At the HSE06 hybrid DFT level, AgAl in #67 shows a cell volume per atom of 16.8 Å³ per atom. Experimentally, AgAl (R-3m) has a volume of 17.18 Å³/atom (diffraction).
At the r2SCAN meta-GGA level, CaLaCoCu in #38 shows a minimum optical phonon frequency ω_min at the Γ point (imaginary modes negative) of 65.89 cm⁻¹.
At the HSE06 hybrid DFT level, Rb₃InP₂ in #72 shows a theoretical band gap of 1.26 eV.
According to DFT (PBEsol), RhPSe in #198 has a minimum optical phonon frequency ω_min at the Γ point (imaginary modes negative) of 141.6 cm⁻¹, an average lattice thermal conductivity at 300 K of 37.81 W/m·K and a lattice thermal conductivity (κ_xx + κ_yy + κ_zz)/3 at 300 K with one isotope per element of 39.72 W/m·K.
According to MACE-MPA-0 (machine-learned potential), TiVN in #129 has a formation energy per atom of -1.21 eV/atom.
At the HSE12s level, ZrVSb in I4/mmm (remark: without LO-TO splitting) shows a highest Γ-point phonon frequency of 299 cm⁻¹.
At the r2SCAN meta-GGA level, ordered Cd₀.₅Zn₀.₅S in #160 shows a cell volume per atom of 22.4 Å³ per atom.
According to HSE12, LiH2N in Cm has a theoretical smallest direct gap of 4.600 eV.
According to r2SCAN meta-GGA, InCdVBr₆ in #149 (on the lattice of InMnVBr6) has a DOS near E_F (about ±0.2 eV) of 0.333 states/eV per atom, a spin polarisation near the Fermi level of 31.47 % and a highest spin moment of any atom of 2.428 μB.
According to DFT (PBEsol), Sc₂Pd₃Pt in #166 has an elastic stiffness constant C33 of 289.6 GPa, an elastic stiffness constant C44 of 62.39 GPa, a Hill-averaged Poisson ratio of 0.323, a longitudinal acoustic velocity (polycrystalline average) of 5.062 km/s, a transverse elastic wave velocity in the polycrystal of 2.588 km/s and a Debye temperature from elastic constants of 336.8 K.
According to WC, ZrZn in #123 has a DOS near E_F (about ±0.2 eV) of 0.298 states/eV per atom and a c-axis resistivity scaling figure of merit (ρ_0λ) of 53.46 10⁻¹⁶ Ω m².
According to GAM, H₄SnNBr₃ in #146 has a Debye temperature from elastic constants of 124.5 K.
At the r2SCAN meta-GGA level, Nb₄AuAlC₂ in #187 shows a cell volume per atom of 14.8 Å³ per atom.
At the DFT (PBEsol) level, LaOsH₆ in #166 shows a cell volume per atom of 8.8 Å³ per atom.
At the HSE06 hybrid DFT level, Mo₂PtCu in #25 (remark: without LO-TO splitting) shows a highest Γ-point phonon frequency of 243 cm⁻¹.
At the r2SCAN meta-GGA level, Mo₂Ge₃ in #139 shows a c-axis resistivity scaling figure of merit (ρ_0λ) of 14.65 10⁻¹⁶ Ω m².
At the DFT (PBEsol) level, LaIrGe₃ in #107 shows a DOS near E_F (about ±0.2 eV) of 0.308 states/eV per atom.
At the DFT (PBEsol) level, NaC₂O₂ in #12 shows a static ε_r of 5.7.
According to HSE06 hybrid DFT, PdTe₅ in #10 (+3.6% shear strain between [100] and [010]) (remark: without LO-TO splitting) has a highest Γ-point phonon frequency of 189 cm⁻¹.
At the HSE06 hybrid DFT level, PtRh in #166 shows a DOS near E_F (about ±0.4 eV) of 1.180 states/eV per atom and a maximum phonon frequency at Γ (simulation cell) of 229.4 cm⁻¹.
At the r2SCAN meta-GGA level, Ge₃C in #156 shows a ρ_ph(300 K) in the ab plane of 42.77 micro-ohm cm, a phonon-limited electrical resistivity ρ_c at 300 K of 122.7 micro-ohm cm, an electron-phonon coupling parameter of 0.293 and an electronic MFP λ_e (T = 300 K) of 9.043 nm.
According to SevenNet-l3i5 (machine-learned potential), La4In4SeS in C2/m has a formation energy per atom of -1.07 eV/atom.
At the r2SCAN meta-GGA level, GaBAs₂ in #160 (at 7.5 GPa) (remark: without LO-TO splitting) shows a highest Γ-point phonon frequency of 686 cm⁻¹.
According to rev-vdW-DF2, ZrTiGe in P4/nmm has a cell volume per atom of 18.2 Å³ per atom.